Calculated properties

GaAlTeS2 (Cmc21, No. 36)
functional: MACE-MPA-0+D3(BJ) (machine-learned potential)
largest normal-mode wavenumber at the simulation cell's Brillouin-zone center: 353.9 cm^-1

Sr4SbPBr2 (I-4m2), at 4 GPa
functional: PBEsol
lowest zone-center optical phonon frequency (negative if imaginary): 54.46 cm^-1

K2SrGeCl6 (R3, No. 146)
functional: r2SCAN
density: 2.444 g/cm^3
mean NN distance: 2.785 Å
a: 7.535 Å
K-site bond length averaged over the 6 nearest neighbours: 3.194 Å

Ag (Fm-3m), -1% uniaxial strain along [110]
functional: PET-MAD-S 1.6 (machine-learned potential)
strain energy per atom: 0.502 meV/atom
uniaxial stress (tension positive): -0.938 GPa

C54 RuAl2, biaxial ε_∥ = -0.5%, (100) plane
functional: HSE06
calculated E_g: 0.63 eV
lab value: unstrained RuAl2 (Fddd): band gap = 0.3 eV (polycrystal, 95% dense, Arrhenius fit of resistivity above 500 K)

Ti2TaRe3 (P3m1, No. 156)
functional: MACE-MPA-0 (machine-learned potential)
formation enthalpy: -0.31 eV per atom

Ti3NbV2Bi2 (I4mm, No. 107)
functional: HSE06
calculated E_g: 0.00 eV

Ta6MoW3 (Amm2)
functional: PBEsol+DMFT
maximum PM-phase persistent d-shell moment: 0.089 μB
maximum short-time (τ = 0) d-shell moment: 1.718 μB
quasiparticle mass renormalization: 1.013

BaSrNBr (R3m)
functional: PBEsol
formation enthalpy: -1.40 eV per atom

K2CaCdSb2 (P-4m2, No. 115)
functional: r²SCAN+rVV10
remark: doubtful
hole effective mass (harmonic mean over directions): 0.380 m0

AgIn3P2Te2 (P-4m2, No. 115)
functional: PET-MAD-S 1.6 (machine-learned potential)
volume per atom: 29.6 Å³/atom

K2SCl6 (Fm-3m, No. 225)
functional: PET-OMAD-S (machine-learned potential)
polycrystalline longitudinal sound velocity: 3.501 km s⁻¹
shear sound speed (polycrystalline): 2.062 km s⁻¹
elastic Debye temperature θ_D: 233.1 K

BaSi2 (P4332), -2% biaxial strain in the (111) plane
functional: HSE06
volume per atom: 24.5 Å³/atom
lab value: unstrained BaSi2 (P-3m1): volume = 25.20 Å³/atom (diffraction)

LaY2Sn (P4mm, No. 99)
functional: PBEsol
ω_p ∥ c: 3.671 eV
ρ × λ (directional average): 16.18 10⁻¹⁶ Ω m²
product of resistivity and electron mean free path in the ab plane: 18.72 10⁻¹⁶ Ω m²
ρλ figure of merit for c-axis transport: 12.72 10⁻¹⁶ Ω m²
Poisson's ratio (Voigt–Reuss–Hill average): 0.291
polycrystalline longitudinal sound velocity: 3.679 km s⁻¹

CdGaAlSSe3 (P1, No. 1), biaxial ε_∥ = -1%, (001) plane
functional: r2SCAN
strain energy per atom: 0.702 meV/atom
average in-plane normal stress (+ tensile, − compressive): -0.451 GPa

CsCd2GaSe4 (I-42m, No. 121)
functional: SevenNet-0 (machine-learned potential)
elastic Debye temperature θ_D: 145.8 K